DFT results

Formula	Symmetry	System	Functional	Remark	Result	experimental value
KMnVF6	P312	-	r2SCAN meta-GGA	-	unit-cell edge length a 5.470 angstrom; lattice parameter c 5.546 angstrom; ρ 2.993 g/cm³; mean nearest-neighbor separation 2.046 angstrom; separation of the closest pair of atoms 1.948 angstrom	-
O6 Ru2 Sr1	No. 162	-	r2SCAN meta-GGA	-	unit-cell edge length a 5.267 angstrom; lattice parameter c 5.110 angstrom	a = 5.207, c = 5.222 Å (7.5 K, neutron powder diffraction)
Ir1 Ni1 Si4	No. 166	-	r2SCAN meta-GGA	-	unit-cell edge length a 3.911 angstrom; lattice parameter c 19.24 angstrom	-
Pt6 Sn1 Zr1	No. 123	Ga_Sn, 1/4 substitution	r2SCAN meta-GGA	-	unit-cell edge length a 4.010 angstrom; lattice parameter c 8.028 angstrom; average distance from the impurity site to the 12 nearest atoms 2.817 angstrom; per-atom volume change ΔV/V0 -1.030 %	-
B-niobia	No. 15	H_O (next to 3 Nb), 1/20 substitution	HSE06 hybrid DFT	-	unit-cell edge length a 12.88 angstrom; b lattice parameter 4.901 angstrom; lattice parameter c 5.536 angstrom; average distance from the impurity site to the 3 nearest atoms 2.191 angstrom; per-atom volume change ΔV/V0 0.833 %	-
aluminum diboride	No. 191	-	r2SCAN meta-GGA	-	unit-cell edge length a 2.995 angstrom; lattice parameter c 3.264 angstrom	a = 3.009, c = 3.262 Å (AlB2 type)
Co2 Ga1 Sc3	No. 123	-	DFT (PBEsol)	-	unit-cell edge length a 3.123 angstrom; lattice parameter c 9.717 angstrom	-
ordered In0.25Ga0.75Sb	No. 6	Ge_Ga (site 2 of 3), 1/12 substitution	r2SCAN meta-GGA	-	unit-cell edge length a 7.234 angstrom; b lattice parameter 4.419 angstrom; lattice parameter c 7.677 angstrom; average distance from the impurity site to the 4 nearest atoms 2.726 angstrom; per-atom volume change ΔV/V0 0.979 %	-
Ge1 O6 Ti2	No. 15	-	DFT (PBEsol)	-	unit-cell edge length a 11.53 angstrom; b lattice parameter 12.28 angstrom; lattice parameter c 5.898 angstrom	-
In1 P1 S2 Se2	No. 1	-	r2SCAN meta-GGA	-	unit-cell edge length a 5.900 angstrom; b lattice parameter 5.905 angstrom; lattice parameter c 6.154 angstrom	-
Ge6 Rh7 Yb4	No. 229	-	DFT (PBEsol)	doubtful	unit-cell edge length a 8.257 angstrom	a = 8.253 Å (diffraction)
ordered In0.875Ga0.125As	No. 119	Te_As (next to 4 In), 1/16 substitution	r2SCAN meta-GGA	-	unit-cell edge length a 8.644 angstrom; lattice parameter c 12.19 angstrom; average distance from the impurity site to the 4 nearest atoms 2.875 angstrom; per-atom volume change ΔV/V0 2.542 %	-
Al4 Ba1 S6 Se1	No. 1	mid pair	HSE06 hybrid DFT	-	unit-cell edge length a 5.949 angstrom; b lattice parameter 6.303 angstrom; lattice parameter c 15.13 angstrom; shortest Se···Se pair distance d_min 4.192 angstrom	-
wurtzite cadmium selenide	-	Sb_Cd, 1/18 substitution	r2SCAN meta-GGA	-	unit-cell edge length a 4.363 angstrom; lattice parameter c 7.122 angstrom; average distance from the impurity site to the 4 nearest atoms 2.861 angstrom; per-atom volume change ΔV/V0 1.695 %	-
Ba1 La1 O6 Ti2	No. 123	Y_Ba, 1/4 substitution	r2SCAN meta-GGA	-	unit-cell edge length a 3.946 angstrom; lattice parameter c 7.906 angstrom; average distance from the impurity site to the 12 nearest atoms 2.748 angstrom; per-atom volume change ΔV/V0 -1.195 %	-
tantalum(IV) sulfide	No. 166	-	r²SCAN+D3(BJ)	-	unit-cell edge length a 3.362 angstrom; lattice parameter c 18.16 angstrom; ρ 6.870 g/cm³; mean nearest-neighbor separation 2.464 angstrom; mean interatomic distance between tantalum and its 6 nearest neighbouring atoms 2.464 angstrom	TaS2 (hexagonal, P63/mmc): density 6.86 g/cm³
Gd2 S5 Sn1	No. 55	Ca_Gd, 1/8 substitution	DFT (PBEsol)	-	unit-cell edge length a 7.594 angstrom; b lattice parameter 11.11 angstrom; lattice parameter c 3.841 angstrom; average distance from the impurity site to the 8 nearest atoms 2.914 angstrom; per-atom volume change ΔV/V0 -0.911 %	-
Ir1 Mg1 P1	No. 14	-	r2SCAN meta-GGA	-	unit-cell edge length a 5.337 angstrom; b lattice parameter 5.175 angstrom; lattice parameter c 7.510 angstrom; angle between the a and c axes of the conventional cell 116.4 degrees	-
ordered AlP0.25As0.25Sb0.5	No. 160	-	r2SCAN meta-GGA	-	unit-cell edge length a 4.154 angstrom; lattice parameter c 40.85 angstrom	-
Au2 Sb1	No. 194	Si_Sb, 1/8 substitution	r2SCAN meta-GGA	-	unit-cell edge length a 4.069 angstrom; lattice parameter c 8.961 angstrom; average distance from the impurity site to the 6 nearest atoms 2.596 angstrom; per-atom volume change ΔV/V0 -2.379 %	-
Ge2 Rh4 Y1	No. 136	-	r2SCAN meta-GGA	-	unit-cell edge length a 7.661 angstrom; lattice parameter c 3.845 angstrom; ρ 9.503 g/cm³; mean nearest-neighbor separation 2.537 angstrom; separation of the closest pair of atoms 2.467 angstrom	-
ordered W0.5Mo0.5Te2	No. 187	Br_Te (next to 3 Mo), 1/16 substitution	r²SCAN+rVV10	-	unit-cell edge length a 3.525 angstrom; lattice parameter c 14.25 angstrom; average distance from the impurity site to the 3 nearest atoms 2.616 angstrom; per-atom volume change ΔV/V0 -0.968 %	-
ordered In0.6Ga0.4As0.4Sb0.6	No. 22	Zn_In (next to 4 As), 1/9 substitution	r2SCAN meta-GGA	-	unit-cell edge length a 6.152 angstrom; b lattice parameter 6.142 angstrom; lattice parameter c 31.11 angstrom; average distance from the impurity site to the 4 nearest atoms 2.496 angstrom; per-atom volume change ΔV/V0 -1.842 %	-
Cu1 Ni8	No. 139	-	r2SCAN meta-GGA	-	unit-cell edge length a 7.406 angstrom; lattice parameter c 3.486 angstrom	-